{"compound": "monoclinic Mg₂Zn₄S₅Te", "space_group": "Cm", "method": "r²SCAN", "hole eff. mass (directional harmonic avg.) [mₑ]": 0.404}
{"compound": "(110)-oriented post-perovskite CaSnO₃ surface", "system": "6.0 Å film", "method": "LDA", "ionisation energy [eV]": 5.27, "measured": "CaSnO3 (Pnma): ionisation energy 8.305 eV (film, 12 nm, in situ UPS)"}
{"compound": "NbNi4", "space_group": "Imma", "system": "(001) surface, 6.1 Å film", "method": "HSE12", "remark": "doubtful: it includes the strain energy of another functional's geometry", "surface energy per unit area [J/m^2]": 2.35}
{"compound": "cubic MgZr₃N", "space_group": "Pm3̄m", "system": "Hf_{Zr}, 1 in 24", "method": "vdW-DF2", "remark": "doubtful: it includes the strain energy of another functional's geometry", "ΔE_sub [eV]": 0.15}